{"formula": "TaSe2", "sg": "Pa-3", "xc": "PBE+D3(BJ)", "crystal density [g/cm^3]": 8.888, "⟨dNN⟩ [Å]": 2.596, "unit-cell parameter a [Å]": 6.327, "shortest distance between tantalum and a neighbouring atom [Å]": 2.596, "expt.": "TaSe2 (α): density = 8.6 g/cm³"}
{"formula": "HfZr2TiSe8", "sg": "P-42m", "xc": "PBE", "crystal density [g/cm^3]": 6.100, "⟨dNN⟩ [Å]": 2.597, "unit-cell parameter a [Å]": 6.620, "cell length c [Å]": 6.463, "average distance from the Se site to its first coordination shell [Å]": 2.669}
{"formula": "half-Heusler CoTiSb", "sg": "F-43m", "case": "-1.2% uniaxial strain along [110]", "xc": "r2SCAN", "crystal density [g/cm^3]": 7.612, "⟨dNN⟩ [Å]": 2.516, "shortest Ti–neighbor distance in the first coordination shell [Å]": 2.512, "maximum first-shell Ti–neighbour separation r_max [Å]": 2.548, "average lateral strain [%]": 0.343}
{"formula": "Al4TeSe2S", "sg": "P3m1", "xc": "PBE+D3(BJ)", "crystal density [g/cm^3]": 3.515, "⟨dNN⟩ [Å]": 2.474, "unit-cell parameter a [Å]": 3.773, "mean Al-site bond distance (CN = 4) [Å]": 2.499}
{"formula": "AlSb", "sg": "Cmcm", "xc": "PBEsol", "crystal density [g/cm^3]": 5.499, "⟨dNN⟩ [Å]": 2.813, "unit-cell parameter a [Å]": 5.625, "b lattice parameter [Å]": 5.895, "cell length c [Å]": 16.26, "shortest distance between aluminum and a neighbouring atom [Å]": 2.813, "expt.": "AlSb (F-43m): density = 4.26 g/cm³ (300 K)"}
{"formula": "Al2H", "sg": "R-3m", "xc": "PBE", "crystal density [g/cm^3]": 2.563, "⟨dNN⟩ [Å]": 2.120, "unit-cell parameter a [Å]": 2.859, "cell length c [Å]": 15.10, "average distance from the Al site to its first coordination shell [Å]": 2.120}
{"formula": "NbInSr3O7", "sg": "I4mm", "xc": "PBEsol", "crystal density [g/cm^3]": 5.622, "⟨dNN⟩ [Å]": 2.121, "unit-cell parameter a [Å]": 4.041, "cell length c [Å]": 21.07, "mean In-site bond distance (CN = 5) [Å]": 2.056}
{"formula": "ordered W0.5Mo0.5O2", "sg": "P21/c", "xc": "PBEsol", "crystal density [g/cm^3]": 8.739, "⟨dNN⟩ [Å]": 1.963, "unit-cell parameter a [Å]": 5.369, "b lattice parameter [Å]": 4.933, "cell length c [Å]": 5.616, "conventional unit-cell parameter β [°]": 118.6}
{"formula": "ZrTiVSi3", "sg": "Amm2", "xc": "PBEsol", "crystal density [g/cm^3]": 5.016, "⟨dNN⟩ [Å]": 2.608, "unit-cell parameter a [Å]": 3.626, "b lattice parameter [Å]": 3.716, "cell length c [Å]": 13.48, "mean V-site bond distance (CN = 12) [Å]": 2.719}
{"formula": "Cd4SSeTe2", "sg": "Pmm2", "xc": "rVV10", "crystal density [g/cm^3]": 6.271, "⟨dNN⟩ [Å]": 2.760, "unit-cell parameter a [Å]": 4.313, "b lattice parameter [Å]": 11.37, "cell length c [Å]": 4.405, "average distance from the Cd site to its first coordination shell [Å]": 2.803}
{"formula": "TaK2SbO6", "sg": "P4/mmm", "xc": "PBE", "crystal density [g/cm^3]": 6.083, "⟨dNN⟩ [Å]": 2.175, "unit-cell parameter a [Å]": 4.028, "cell length c [Å]": 8.022, "mean Sb-site bond distance (CN = 6) [Å]": 2.012}
{"formula": "MoCeBa2S6", "sg": "P4/mmm", "xc": "PBEsol", "crystal density [g/cm^3]": 4.647, "⟨dNN⟩ [Å]": 2.646, "unit-cell parameter a [Å]": 5.019, "cell length c [Å]": 9.970, "average distance from the S site to its first coordination shell [Å]": 2.477}
{"formula": "Nb2O5", "sg": "P2/m", "xc": "PBEsol", "crystal density [g/cm^3]": 4.590, "⟨dNN⟩ [Å]": 1.920, "unit-cell parameter a [Å]": 3.836, "b lattice parameter [Å]": 3.848, "cell length c [Å]": 6.748, "conventional unit-cell parameter β [°]": 105.1, "expt.": "density = 4.55 g/cm³ (H-Nb2O5), a = 21.08, b = 3.83, c = 19.33 Å (298 K, powder X-ray diffraction, on the paper's own axes)"}
{"formula": "Al2LaRbGe2", "sg": "Pmm2", "xc": "PBE", "crystal density [g/cm^3]": 4.413, "⟨dNN⟩ [Å]": 2.797, "unit-cell parameter a [Å]": 4.343, "b lattice parameter [Å]": 4.851, "cell length c [Å]": 7.566, "mean Rb-site bond distance (CN = 12) [Å]": 3.518}
{"formula": "SrAgAsS3", "sg": "Cc", "xc": "PBE", "crystal density [g/cm^3]": 4.091, "⟨dNN⟩ [Å]": 2.443, "unit-cell parameter a [Å]": 6.818, "b lattice parameter [Å]": 12.46, "cell length c [Å]": 7.547, "conventional unit-cell parameter β [°]": 111.9}
{"formula": "C15 Al2Ca", "sg": "Fd-3m", "xc": "r2SCAN", "crystal density [g/cm^3]": 2.458, "⟨dNN⟩ [Å]": 2.984, "unit-cell parameter a [Å]": 7.980, "mean Ca-site bond distance (CN = 16) [Å]": 3.345, "expt.": "density = 2.405 g/cm³ (X-ray density), a = 8.02 Å (C15 Laves)"}
{"formula": "NiPd5Si3", "sg": "Amm2", "xc": "PBEsol", "crystal density [g/cm^3]": 9.248, "⟨dNN⟩ [Å]": 2.425, "unit-cell parameter a [Å]": 3.307, "b lattice parameter [Å]": 11.28, "cell length c [Å]": 6.500, "average distance from the Pd site to its first coordination shell [Å]": 2.630}
{"formula": "GaGeSbTe4", "sg": "I-4m2", "xc": "LDA", "crystal density [g/cm^3]": 6.575, "⟨dNN⟩ [Å]": 2.872, "unit-cell parameter a [Å]": 5.863, "cell length c [Å]": 11.38, "mean Ga-site bond distance (CN = 6) [Å]": 2.891}
{"formula": "2H delafossite InCuO2", "xc": "PBEsol", "crystal density [g/cm^3]": 6.399, "⟨dNN⟩ [Å]": 1.922, "unit-cell parameter a [Å]": 3.300, "cell length c [Å]": 11.58, "mean In-site bond distance (CN = 6) [Å]": 2.179}
{"formula": "alpha-TiCl3", "xc": "rev-vdW-DF2", "crystal density [g/cm^3]": 2.864, "⟨dNN⟩ [Å]": 2.413, "unit-cell parameter a [Å]": 5.956, "cell length c [Å]": 17.46, "mean Ti-site bond distance (CN = 6) [Å]": 2.413, "expt.": "density = 2.66 g/cm³ (α, 293 K, pycnometry), a = 6.122, c = 17.5 Å (α, hexagonal axes of rhombohedral cell)"}
{"formula": "ordered Si0.125Ge0.875", "sg": "Amm2", "xc": "PBE", "crystal density [g/cm^3]": 4.742, "⟨dNN⟩ [Å]": 2.464, "unit-cell parameter a [Å]": 4.055, "b lattice parameter [Å]": 8.105, "cell length c [Å]": 11.43, "mean Si-site bond distance (CN = 4) [Å]": 2.453}
{"formula": "MnTe2", "sg": "Pa-3", "case": "+1.5% biaxial strain in the (110) plane", "xc": "PBE", "crystal density [g/cm^3]": 6.872, "⟨dNN⟩ [Å]": 2.738, "shortest Te–neighbor distance in the first coordination shell [Å]": 2.722, "maximum first-shell Te–neighbour separation r_max [Å]": 2.776, "lattice strain perpendicular to the (110) planes [%]": -1.098, "expt.": "unstrained MnTe2 (Pa-3): density = 6.15 g/cm³ (from lattice constant)"}
{"formula": "In2Te3", "sg": "C2/m", "xc": "PBE+D3(BJ)", "crystal density [g/cm^3]": 6.595, "⟨dNN⟩ [Å]": 2.909, "unit-cell parameter a [Å]": 16.41, "b lattice parameter [Å]": 4.202, "cell length c [Å]": 8.980, "conventional unit-cell parameter β [°]": 95.20, "expt.": "In2Te3 (F-43m): density = 5.8 g/cm³"}
{"formula": "SnMg", "sg": "R-3m", "xc": "r2SCAN", "crystal density [g/cm^3]": 4.970, "⟨dNN⟩ [Å]": 3.014, "unit-cell parameter a [Å]": 3.521, "cell length c [Å]": 13.35, "mean Sn-site bond distance (CN = 12) [Å]": 3.268}
{"formula": "ZrHf2S6", "sg": "P-3m1", "xc": "PBE", "crystal density [g/cm^3]": 5.857, "⟨dNN⟩ [Å]": 2.684, "unit-cell parameter a [Å]": 4.420, "cell length c [Å]": 10.73, "mean S-site bond distance (CN = 4) [Å]": 2.699}
{"formula": "LaSi2", "sg": "P4332", "xc": "PBE", "crystal density [g/cm^3]": 4.851, "⟨dNN⟩ [Å]": 2.640, "unit-cell parameter a [Å]": 6.440, "mean La-site bond distance (CN = 8) [Å]": 3.231, "expt.": "LaSi2 (ThSi2 type, I41/amd): density = 5.17 g/cm³"}
{"formula": "ordered Sn0.5Ge0.5S", "sg": "P4/mmm", "xc": "PBEsol", "crystal density [g/cm^3]": 4.956, "⟨dNN⟩ [Å]": 2.774, "unit-cell parameter a [Å]": 3.928, "cell length c [Å]": 5.548, "mean S-site bond distance (CN = 6) [Å]": 2.776}
{"formula": "Zn2SnCdO4", "sg": "C2/m", "xc": "PBE", "crystal density [g/cm^3]": 6.744, "⟨dNN⟩ [Å]": 2.190, "unit-cell parameter a [Å]": 10.95, "b lattice parameter [Å]": 3.156, "cell length c [Å]": 6.117, "conventional unit-cell parameter β [°]": 97.18}
{"formula": "AlGa2YN4", "sg": "Pm", "xc": "PBEsol", "crystal density [g/cm^3]": 5.132, "⟨dNN⟩ [Å]": 1.941, "unit-cell parameter a [Å]": 5.252, "b lattice parameter [Å]": 3.305, "cell length c [Å]": 5.805, "conventional unit-cell parameter β [°]": 90.17}
{"formula": "Sc2Ge2Se5", "sg": "P-3m1", "xc": "rev-vdW-DF2", "crystal density [g/cm^3]": 4.948, "⟨dNN⟩ [Å]": 2.721, "unit-cell parameter a [Å]": 3.916, "cell length c [Å]": 15.92, "average distance from the Se site to its first coordination shell [Å]": 2.775}
{"formula": "ordered Hf0.25Zr0.75S2", "sg": "P-4m2", "xc": "PBEsol", "crystal density [g/cm^3]": 4.920, "⟨dNN⟩ [Å]": 2.531, "unit-cell parameter a [Å]": 4.357, "cell length c [Å]": 12.60, "mean S-site bond distance (CN = 2) [Å]": 2.531}
{"formula": "K2SeBr6", "sg": "Fm-3m", "case": "-2% uniaxial strain along [110]", "xc": "LDA", "crystal density [g/cm^3]": 4.147, "⟨dNN⟩ [Å]": 2.755, "shortest Se–neighbor distance in the first coordination shell [Å]": 2.540, "maximum first-shell Se–neighbour separation r_max [Å]": 2.548, "average lateral strain [%]": 0.589}